| Formula | Symmetry | System | Method | Remark | Result | experimental value |
|---|---|---|---|---|---|---|
| PdCu2Al | F-43m | - | HSE06 | - | formation energy per atom -0.5 eV/atom | - |
| Ge5SSe2Te2 | R3m | - | PBEsol | - | formation energy per atom -0.2 eV/atom | - |
| NbPt4 | I4/m | - | HISS | without LO-TO splitting | highest phonon wavenumber at q = 0 (without LO–TO splitting) 175 1/cm | - |
| NaAg3ZrSe4 | P-43m | +2% biaxial strain in the (111) plane, other dimensions held | TASK | - | theoretical lowest direct bandgap 2.952 eV | - |
| Rb2PbZn2S4 | C2/m | - | LDA | doubtful: it includes the strain energy of another functional's geometry | formation energy per atom -1.0 eV/atom | - |
| Ta2CrRu | Fm-3m | - | r2SCAN | without LO-TO splitting | highest phonon wavenumber at q = 0 (without LO–TO splitting) 278 1/cm | - |
| Hg2SnPbAs4 | I-42m | - | SevenNet-0 (machine-learned potential) | - | second-order elastic constant C44 10.84 GPa; Hill-averaged Poisson ratio 0.398; aggregate compressional wave velocity VP 2.800 km/s; polycrystalline transverse sound velocity 1.154 km/s; Debye temperature from elastic wave velocities 123.5 K | - |
| Mg2CdO3 | Immm | - | r2SCAN+D3(BJ) | - | average high-frequency dielectric constant 3.762; zero-frequency electronic refractive index (directional average) 1.940 | - |
| Mg2CdZn3O6 | P3m1 | +0.8% biaxial strain in the (10-10) plane | MS1 | - | theoretical lowest direct bandgap 1.576 eV | - |
| WRh2 | Cmcm | - | SevenNet-0 (machine-learned potential) | without LO-TO splitting | highest phonon wavenumber at q = 0 (without LO–TO splitting) 211 1/cm | - |
| Rb2AuF | R-3m | - | HSE06 | - | theoretical lowest direct bandgap 3.128 eV | - |
| LaRhP | I4_1md | under uniaxial strain of -2.4% in the [110] direction | HSE06 | - | wavenumber of the lowest-lying optical phonon at the Brillouin zone centre (negative if imaginary) 86.32 1/cm | - |
| Sn2Pb3Si3 | R3m | - | SevenNet-0 (machine-learned potential) | - | formation energy per atom 0.2 eV/atom | - |
| MAX-phase Zr2InN | - | (0001) biaxial strain, ε = +1.5% | r2SCAN | - | electronic DOS in a window of about ±0.2 eV centered on the Fermi energy 0.424 states/eV per atom; E_strained − E_unstrained 5.977 meV per atom; average in-plane normal stress (+ tensile, − compressive) 3.580 GPa | - |
| BiGaF6 | R-3 | (11-20) biaxial strain, ε = -0.5% | PBEsol | without LO-TO splitting | highest phonon wavenumber at q = 0 (without LO–TO splitting) 573 1/cm | - |
| Sb2S3 | P-3m1 | - | optB86b-vdW | - | cell volume per atom 25 A^3/atom | Sb2S3 (Pnma): volume 24.30 Å³/atom (diffraction) |